DFT results

| Compound | Symmetry | Case | expt. | Theory | Result |
|---|---|---|---|---|---|
| Ag2InNi | #156 | - | - | r2SCAN meta-GGA | energy of formation 0.16 eV per atom |
| indium mononitride | - | - | C12 = 104 GPa (298 K); InN (P63mc): C11 = 225 GPa (film, grazing-incidence inelastic x-ray scattering), C13 = 108 GPa (film, grazing-incidence inelastic x-ray scattering), C33 = 265 GPa (film, grazing-incidence inelastic x-ray scattering) | PET-OMat-S+D3(BJ) (machine-learned potential) | shear modulus (Hill average) 56.57 GPa; Young's modulus (Hill average) 148.0 GPa; elastic constant C11 211.0 GPa; elastic constant C12 96.62 GPa; elastic constant C13 84.03 GPa; elastic constant C33 205.1 GPa |
| BaHgO2 | #152 | - | - | vdW-DF2 | calculated smallest direct gap 1.951 eV |
| cristobalite-like boron orthophosphate | - | -1.5% uniaxial strain parallel to [110] | - | RPBE | calculated band gap 7.51 eV |